At the PBEsol level, TiTaSiGe (Pmmm) (-3% biaxial strain in the (001) plane) shows a cell volume per atom of 15 Å³/atom.
At the PET-OMat-S (machine-learned potential) level, tetragonal InAlP2 (P-4m2, tetragonal) shows a cell volume per atom of 23 Å³/atom.
According to PBE, Co4SiGe (P-6m2) has a cell volume per atom of 11 Å³/atom.
According to PBE, monoclinic ScBN2 (Cm, monoclinic) (+2% isotropic strain within the (001) plane) has a cell volume per atom of 10 Å³/atom.
At the SevenNet-l3i5 (machine-learned potential) level, orthorhombic TiSi2 (Immm, orthorhombic) shows a cell volume per atom of 14 Å³/atom. Experiment gives TiSi2 (Fddd) a volume of 14.14 Å³/atom (diffraction).
At the PBEsol level, tetragonal BaLaCo2O6 (P4/mmm, tetragonal) (magnetic moments reversed on every other (001) plane) shows a cell volume per atom of 11 Å³/atom.
At the PBE level, tetragonal Ba2ZrNbO6 (P4/mmm, tetragonal) (starting from the P4/mmm structure) shows a cell volume per atom of 15 Å³/atom.
At the r2SCAN level, tetragonal Ge3Si (P-4m2, tetragonal) (-1% isotropic strain within the (100) plane) shows a cell volume per atom of 22 Å³/atom.
According to r2SCAN, tetragonal CdP2 (I4122, tetragonal) has a cell volume per atom of 22 Å³/atom. In the lab, CdP2 (Pna21) shows a volume of 23.07 Å³/atom (diffraction).
According to PBE, rhombohedral Sn5Ge4Si (R3m, rhombohedral) has a cell volume per atom of 30 Å³/atom.
At the PET-OMat-S+D3(BJ) (machine-learned potential) level, monoclinic W2Mo2S3Se5 (Cm, monoclinic) (+2% isotropic strain within the (100) plane) shows a cell volume per atom of 20 Å³/atom.
At the PBEsol level, delafossite CuInO2 shows a cell volume per atom of 14 Å³/atom. Experimentally, it has a volume of 13.60 Å³/atom (diffraction).
At the PBE+U level, monoclinic Sr5Co2MnO10 (Cm, monoclinic) shows a cell volume per atom of 14 Å³/atom.
According to PET-OMat-S (machine-learned potential), monoclinic Ta2Nb4CN2 (C2, monoclinic) (-1% strain applied along the [001] axis) has a cell volume per atom of 14 Å³/atom.
According to AM05, cubic CoMo (Pm-3m, cubic) has a cell volume per atom of 13 Å³/atom.
According to GFN1-xTB (tight binding), orthorhombic ScB5P6 (Amm2, orthorhombic) has a cell volume per atom of 15 Å³/atom.